DFT results

Crystal, Space group, System, Functional, Volume [Å³ per atom], expt.
MgZnO2, Cmmm, +1.5% biaxial strain in the (001) plane, rigid-ion Morse (force field), 13, -
hexagonal YSeF, No. 194, -, AM05, 18, YSeF (Pnma): volume 21.28 Å³/atom (diffraction)
tetragonal ordered W0.5Mo0.5Rh, No. 139, -, rMS-RPBEl, 15, -
orthorhombic Mo3TaNb2, No. 35, -, vdW-DF3-opt1, 17, -